Calculated properties

Within DFT (r2SCAN), CdIn2SiO6 (P-6m2, No. 187) is found to have an average volume per atom of 12.8 Å3/atom.

InGaO3 (R3c, No. 161) (+4.5% uniaxial strain along [0001]) was studied in DFT-PBEsol, where its effective mass of electrons equals 0.17 m₀.

Within DFT-PBE, YScSi2O7 (C2, No. 5) (+0.5% biaxial strain in the (001) plane) is found to have an average volume per atom of 12.5 Å3/atom.

When La2O3 (C-form, Ia-3) is measured, the optical gap is 5.6 eV (film, onset of strong absorption, UV absorption edge). hexagonal La2O3 (P-3m1) was studied in PBE0, where its theoretical smallest direct gap equals 6.198 eV.

A two-dimensional structure of CrPSe4 (-2.4% biaxial strain in its plane) was studied in DFT-PBEsol, where its avg. NN distance r_NN equals 2.257 Å, its distance between the outermost atomic planes equals 3.945 Å, its shortest Se–neighbor distance in the first coordination shell equals 2.188 Å and its longest Se bond length in the first coordination shell equals 2.503 Å.

Measurements on Hf (P63/mmc) find a volume of 22.35 Å³/atom (diffraction). face-centered cubic hafnium metal was studied in DFT-PBEsol, where its average volume per atom equals 21.7 Å3/atom.

In2HfGeO7 (Cm, No. 8) was studied in PET-OMat-S (machine-learned potential) (remark: without LO-TO splitting), where its highest Γ-point phonon frequency equals 918 cm^-1.

HfZr2WC4 (Cm, No. 8) (+1% uniaxial strain along [001]) was studied in DFT-PBEsol, where its average volume per atom equals 11.9 Å3/atom.

A two-dimensional structure of zinc(II) chloride (+1% biaxial strain in its plane) was studied in PBE+D3(BJ), where its ionization potential (IP) equals 7.98 eV.

A two-dimensional structure of Hf2SnS3Se3 (+3% biaxial strain in its plane) was studied in DFT (r2SCAN), where its ionization potential (IP) equals 6.52 eV.

Within DFT (LDA), gallium(III) antimonide (P4/nmm, No. 129) is found to have an average volume per atom of 22.5 Å3/atom.

NdNiPdAl3 (P63/mmc) (-1% biaxial strain in the (0001) plane) was studied in SevenNet-0 (machine-learned potential), where its average volume per atom equals 17.3 Å3/atom.

Within PBE+D3(BJ), ordered In0.25Ga0.75S (P3m1, No. 156) (-1.5% uniaxial strain along [1-100]) is found to have a ⟨ε_⊥⟩ of 0.377 %.

Within PBE0@PBE, ordered K1.5Na0.5SO4 (P-3m1, No. 164) (at 7.5 GPa) is found to have a theoretical smallest direct gap of 9.212 eV.

InGa4N3As2 (R3m, No. 160) was studied in PET-OMAD-S (machine-learned potential), where its lowest ω_opt(Γ) (< 0 if imaginary) equals 42.99 cm^-1.

MoSTe (R3m, No. 160) (-0.8% biaxial strain in the (0001) plane) was studied in PET-MAD-S 1.6+D3(BJ) (machine-learned potential), where its lowest ω_opt(Γ) (< 0 if imaginary) equals 159.3 cm^-1.

CdI2-type magnesium diiodide (+0.8% biaxial strain in the (0001) plane) was studied in rVV10, where its total energy per atom referenced to zero strain equals 0.763 meV/atom and its half-trace of the in-plane stress tensor (compression negative) equals 0.438 GPa.

Within PBEsol+D3, Ag2CuAl (C2/c, No. 15) is found to have a theoretical band-gap energy of 0.00 eV.

Measurements on PbFCl (P4/nmm) find a band gap of 5.2 eV (single crystal, reflection spectroscopy). matlockite PbFCl was studied in GW (G0W0 from PBE), where its theoretical band-gap energy equals 5.13 eV.

Within WC, Sr2TiRuO6 (I4/m) is found to have a theoretical band-gap energy of 0.00 eV.

Within SevenNet-l3i5 (machine-learned potential), Pb3Sn (R3m, No. 160) is found to have an average volume per atom of 42.6 Å3/atom.

ordered Mg0.4Zn0.6O (R3m, No. 160) (at 2 GPa) was studied in mBJ, where its effective mass of electrons equals 0.39 m₀.

Experiment gives HfO2 (monoclinic, P21/c) a smallest direct gap of 5.61 eV (powder, 300 K, diffuse reflectance). Within HSE03, rutile hafnium(IV) oxide is found to have a theoretical smallest direct gap of 5.279 eV.

Within DFT-PBEsol, α-trisilicon tetranitride (+1.5% uniaxial strain along [1-100]) is found to have a ⟨ε_⊥⟩ of -0.364 %.

sodium tetrahydridogallate (P42/nmc, No. 137) was studied in mBJ, where its theoretical smallest direct gap equals 6.111 eV.

Mn5CrO8 (P1, No. 1) was studied in DFT (r2SCAN), where its highest spin magnetic moment among all atomic sites equals 4.430 μB.

β-brass (CuZn) (Pm-3m, No. 221) was studied in LAK, where its mean density of states in a window of roughly ±0.2 eV centred on E_F equals 0.235 states/eV per atom and its Fermi-surface average of v_F equals 13.96 10⁵ m/s.

Within DFT-PBEsol, lead(II) zirconate (P4mm, No. 99) (+2% biaxial strain in the (001) plane) (remark: without LO-TO splitting) is found to have a highest Γ-point phonon frequency of 543 cm^-1.

Within PET-OMat-S (machine-learned potential), PdNiGe2 (Pmn21, No. 31) is found to have a bulk modulus B_0 of 122 GPa.

A two-dimensional structure of CrMoO6 was studied in DFT-PBE (remark: doubtful), where its electron affinity χ equals 6.77 eV.

Within DFT-PBE, Re2MoO9 (P4/mmm, No. 123) is found to have a mean density of states in a window of roughly ±0.4 eV centred on E_F of 0.174 states/eV per atom.

NbW3S8 (Cm) (-1% uniaxial strain along [010]) was studied in LAK, where its theoretical band-gap energy equals 0.00 eV.